First-principles data

* tungsten iron phosphide WFe5P3 (#38): DFT-r2SCAN V/N 12.0 Å3/atom
* LiBePO4 (R3), (21-31) surface: DFT-r2SCAN specific surface energy 1.06 J/m2
* magnesium fluoride MgF2 (#162), no spin: r²SCAN+rVV10 ρ 3.27 g cm⁻³, cohesive energy (E_coh) 5.03 eV atom⁻¹ [experiment: MgF2 (P42/mnm): density = 3.18 g/cm³ (Irtran 1), cohesive energy = 4.91 eV per atom (heats of formation)]
* yttrium bismuth tin oxide YBiSnO6 (#14): r²SCAN+rVV10 formation enthalpy -2.15 eV atom⁻¹
* Ni3Pd intermetallic (#194): DFT-r2SCAN V/N 11.8 Å3/atom
* NiGaO3 (P-1): r²SCAN+U formation enthalpy -1.51 eV atom⁻¹
* scandium aluminum phosphide ScAlP (#62): r²SCAN+rVV10 ρ 3.43 g cm⁻³, energy relative to competing phases 280 meV atom⁻¹, cohesive energy (E_coh) 4.69 eV atom⁻¹, D(EF) 0.37 per eV per atom
* BiHg3Se4Br (P63mc), (10-13) surface: r²SCAN+rVV10 (remark: perhaps lowered by a distortion) specific surface energy 0.39 J/m2
* strontium copper oxide SrCu2O2 (#141): r²SCAN+rVV10 computed band-gap energy 2.03 eV [experiment: band gap = 3.2 eV (p-type)]
* zirconium ruthenium oxide Zr2RuO6 (#14): DFT-r2SCAN formation enthalpy -2.85 eV atom⁻¹
* W3N5 (Cmcm): DFT-r2SCAN formation enthalpy -0.36 eV atom⁻¹
* calcium aluminum sulfide CaAl2S4 (#7): r²SCANh computed band-gap energy 4.73 eV [experiment: CaAl2S4 (Fddd): band gap = 4.63 eV (single crystal, 300 K, optical energy gap)]
* zinc cobalt oxide ZnCoO2 (#115): r²SCAN+U ρ 5.47 g cm⁻³, energy relative to competing phases 11 meV atom⁻¹
* CoSe (P-3m1): r²SCAN+rVV10 ρ 5.54 g cm⁻³, cohesive energy (E_coh) 4.05 eV atom⁻¹ [experiment: CoSe (P63/mmc): density = 7.65 g/cm³ (288 to 298 K), cohesive energy = 721 kJ/mol, or 3.74 eV per atom (heats of formation)]
* barium yttrium magnesium carbide BaY2Mg2C3 (#11): DFT-r2SCAN (remark: the magnetic order is undecided) max. atomic moment 0.03 Bohr magnetons, μ_0M_s 0.01 T, modulus of the electron spin polarization P(EF) 9 %
* Ni2Pd3 intermetallic (#166), (0001) surface: DFT-r2SCAN work function 4.64 eV